Simulation summary

formula	symmetry	case	method	volume [Å^3/atom]	experiment
Cu3NaO2	P-3m1, No. 164	-	r2SCAN	15.2	-
NbSn3S8	P-3m1	-	r2SCAN+D3(BJ)	22.6	-
AgBaGaZn2	Imm2, No. 44	at a pressure of 2 GPa	r2SCAN+SOC	21.8	-
AlInNi2	P6_3/mmc, No. 194	-	PBEsol	14.0	-
F6NiSr	R-3m, No. 166	at a pressure of 16 GPa	PET-OMAD-S (machine-learned potential)	10.3	F6NiSr (R-3m) at ambient pressure: volume = 12.02 Å³/atom (diffraction)
CGeSi8	R3m, No. 160	at a pressure of 16 GPa	GFN1-xTB (tight binding)	17.6	-
AlCsGaRbS4	C2, No. 5	-	PBEsol	29.1	-
Na2Bi2O2SSe	P4mm	+1.5% uniaxial strain along [001]	PET-OMAD-S+D3(BJ) (machine-learned potential)	18.2	-
Cd2Pb2S3Te	Pm, No. 6	-	LDA	28.1	-
N3SO2F (sulfuryl azide fluoride)	Cc, No. 9	at a pressure of 1 GPa	PET-OMAD-S+D3(BJ) (machine-learned potential)	13.1	-
Al2Se2SrTe2	Pnc2, No. 30	-	MACE-MPA-0+D3(BJ) (machine-learned potential)	29.4	-
InLaY2	P4/mmm, No. 123	-	LDA	27.8	-
Al4GaInTe6	Cm, No. 8	-	PET-OMAD-S+D3(BJ) (machine-learned potential)	28.8	-
CdHgS5Zn3	R3m, No. 160	-	PBEsol	21.4	-
MgPd2Sn	Fm-3m, No. 225	-	PBEsol	16.5	-
CuNi2Ta4	Cmmm, No. 65	-	HSE06	14.8	-
MoNbW	P3m1, No. 156	-	r2SCAN	16.4	-
Ba2Mn2O8Sr	R-3m, No. 166	-1.5% (0001) biaxial strain	MACE-MPA-0 (machine-learned potential)	15.3	-
AlAsInSb	Pmm2, No. 25	+1.2% [010] uniaxial strain	HISS+SOC	28.3	-
Co4HfNbSi4	Cmmm, No. 65	+2.4% [100] uniaxial strain	HSE12s	12.7	-
F6RhZn	R-3, No. 148	+0.8% (0001) biaxial strain	PBEsol	12.4	-
AuPS2	Pm, No. 6	+2% (100) biaxial strain	HSE06+D3	23.5	-
I6Sn2V	C2/m, No. 12	-	rVV10	38.8	-
Cl2I4Rb2Zr	C2/m, No. 12	+0.5% (001) biaxial strain	r2SCAN	39.1	-